SbTiO3 [R3m]; MACE-MPA-0 (machine-learned potential); c44 29.05 GPa; Poisson's ratio (Voigt–Reuss–Hill average) 0.338; polycrystalline longitudinal sound velocity 5.204 km s⁻¹; speed of sound (shear waves, polycrystal) 2.574 km s⁻¹; Θ_D (elastic) 358.2 K
Tl2SnF6 [P-3m1, #164]; CHGNet 0.3.0 (machine-learned potential); c44 7.24 GPa; Poisson's ratio (Voigt–Reuss–Hill average) 0.334; polycrystalline longitudinal sound velocity 2.182 km s⁻¹; speed of sound (shear waves, polycrystal) 1.091 km s⁻¹; Θ_D (elastic) 137.3 K
Sr2NbSnO6 [P4/mmm, #123]; MACE-MPA-0 (machine-learned potential); c44 54.66 GPa
Pd2RuNiGe2 [P-6m2, #187]; MACE-MPA-0 (machine-learned potential); c44 21.07 GPa
Cu2InGaO4 [P-3m1]; SevenNet-0 (machine-learned potential); c44 13.65 GPa; Poisson's ratio (Voigt–Reuss–Hill average) 0.394; polycrystalline longitudinal sound velocity 5.432 km s⁻¹; speed of sound (shear waves, polycrystal) 2.268 km s⁻¹; Θ_D (elastic) 326.6 K
Pb2GeSn [P3m1, #156]; PET-MAD-S 1.6 (machine-learned potential); c44 13.29 GPa
dicobalt phosphide [Fm-3m, #225]; DFT-LDA; c44 93.31 GPa; Poisson's ratio (Voigt–Reuss–Hill average) 0.305; polycrystalline longitudinal sound velocity 7.467 km s⁻¹; speed of sound (shear waves, polycrystal) 3.954 km s⁻¹; Θ_D (elastic) 595.1 K
Hf3Ti3Al6C10 [P-3m1, #164]; PET-OMat-S (machine-learned potential); c44 154.3 GPa; Poisson's ratio (Voigt–Reuss–Hill average) 0.204; polycrystalline longitudinal sound velocity 7.820 km s⁻¹; speed of sound (shear waves, polycrystal) 4.771 km s⁻¹; Θ_D (elastic) 697.1 K
paraelectric lithium metaniobate [R-3c, #167]; SevenNet-l3i5 (machine-learned potential); c44 87.48 GPa
niobium monoarsenide [I41md, #109]; DFT-LDA; c44 83.94 GPa; Poisson's ratio (Voigt–Reuss–Hill average) 0.281; polycrystalline longitudinal sound velocity 6.154 km s⁻¹; speed of sound (shear waves, polycrystal) 3.395 km s⁻¹; Θ_D (elastic) 438.9 K [experiment: Debye temperature = 450 K (Weyl semimetal phase, single crystal, calorimetric, thermal relaxation calorimetry)]
K2Ge2PSb [P3m1, #156]; PET-MAD-S 1.6 (machine-learned potential); c44 18.01 GPa; Poisson's ratio (Voigt–Reuss–Hill average) 0.258; polycrystalline longitudinal sound velocity 3.972 km s⁻¹; speed of sound (shear waves, polycrystal) 2.268 km s⁻¹; Θ_D (elastic) 245.4 K
Cd5S3Se2 [I-4m2, #119]; Stillinger-Weber (force field); c44 41.67 GPa; Poisson's ratio (Voigt–Reuss–Hill average) 0.237; polycrystalline longitudinal sound velocity 4.529 km s⁻¹; speed of sound (shear waves, polycrystal) 2.659 km s⁻¹; Θ_D (elastic) 296.4 K
B1 zirconium(IV) carbide; GGA-PBE; c44 153.8 GPa [experiment: C44 = 159.3 GPa (single crystal, 298 K, carbon-deficient, ZrC0.89 to ZrC0.94)]
InGaN2 [P3m1, #156]; GFN1-xTB (tight binding); c44 31.31 GPa; Poisson's ratio (Voigt–Reuss–Hill average) 0.309; Vickers hardness H_V from an empirical formula 5.687 GPa; polycrystalline longitudinal sound velocity 4.812 km s⁻¹; speed of sound (shear waves, polycrystal) 2.528 km s⁻¹; Θ_D (elastic) 341.5 K
Nb3S4 [P63/m, #176]; PET-MAD-S 1.6 (machine-learned potential); c44 64.26 GPa; Poisson's ratio (Voigt–Reuss–Hill average) 0.245; polycrystalline longitudinal sound velocity 5.612 km s⁻¹; speed of sound (shear waves, polycrystal) 3.263 km s⁻¹; Θ_D (elastic) 400.1 K
WMoO6 [P4/mmm]; CHGNet 0.3.0 (machine-learned potential); c44 48.77 GPa; Poisson's ratio (Voigt–Reuss–Hill average) 0.296; polycrystalline longitudinal sound velocity 7.707 km s⁻¹; speed of sound (shear waves, polycrystal) 4.146 km s⁻¹; Θ_D (elastic) 567.6 K
rocksalt zirconium(III) nitride; DFT-LDA; c44 129.0 GPa; Poisson's ratio (Voigt–Reuss–Hill average) 0.251; polycrystalline longitudinal sound velocity 8.210 km s⁻¹; speed of sound (shear waves, polycrystal) 4.733 km s⁻¹; Θ_D (elastic) 693.8 K [experiment: C44 = 138 GPa (295 K, neutron scattering), Poisson's ratio = 0.25, Debye temperature = 515 K (calorimetric, heat capacity)]
Zn2TaNb3Ge4Sb2 [I4mm, #107]; SevenNet-l3i5 (machine-learned potential); c44 38.33 GPa; Poisson's ratio (Voigt–Reuss–Hill average) 0.345; polycrystalline longitudinal sound velocity 4.844 km s⁻¹; speed of sound (shear waves, polycrystal) 2.357 km s⁻¹; Θ_D (elastic) 298.2 K
RhCu [P-6m2]; SevenNet-l3i5 (machine-learned potential); c44 46.48 GPa; Poisson's ratio (Voigt–Reuss–Hill average) 0.360; polycrystalline longitudinal sound velocity 5.183 km s⁻¹; speed of sound (shear waves, polycrystal) 2.423 km s⁻¹; Θ_D (elastic) 342.8 K
NaAgSe [P4/nmm, #129]; PET-OMat-S (machine-learned potential); c44 15.09 GPa; Poisson's ratio (Voigt–Reuss–Hill average) 0.295; polycrystalline longitudinal sound velocity 3.329 km s⁻¹; speed of sound (shear waves, polycrystal) 1.794 km s⁻¹; Θ_D (elastic) 211.5 K
PdSnSb2 [R3m, #160]; PET-OMat-S (machine-learned potential); c44 5.19 GPa; Poisson's ratio (Voigt–Reuss–Hill average) 0.431; polycrystalline longitudinal sound velocity 3.109 km s⁻¹; speed of sound (shear waves, polycrystal) 1.081 km s⁻¹; Θ_D (elastic) 115.8 K
NaLaHf2O6 [P4/mmm, #123]; MACE-MPA-0 (machine-learned potential); c44 61.03 GPa; Poisson's ratio (Voigt–Reuss–Hill average) 0.301; polycrystalline longitudinal sound velocity 6.153 km s⁻¹; speed of sound (shear waves, polycrystal) 3.282 km s⁻¹; Θ_D (elastic) 454.6 K
SnSi5 [P3m1]; GFN1-xTB (tight binding); c44 30.83 GPa; Poisson's ratio (Voigt–Reuss–Hill average) 0.289; Vickers hardness H_V from an empirical formula 5.630 GPa; polycrystalline longitudinal sound velocity 6.403 km s⁻¹; speed of sound (shear waves, polycrystal) 3.488 km s⁻¹; Θ_D (elastic) 405.0 K
In4P2AsSb [R3m, #160]; GGA-PBE; c44 21.93 GPa; Poisson's ratio (Voigt–Reuss–Hill average) 0.286; Vickers hardness H_V from an empirical formula 3.672 GPa; polycrystalline longitudinal sound velocity 4.016 km s⁻¹; speed of sound (shear waves, polycrystal) 2.198 km s⁻¹; Θ_D (elastic) 235.9 K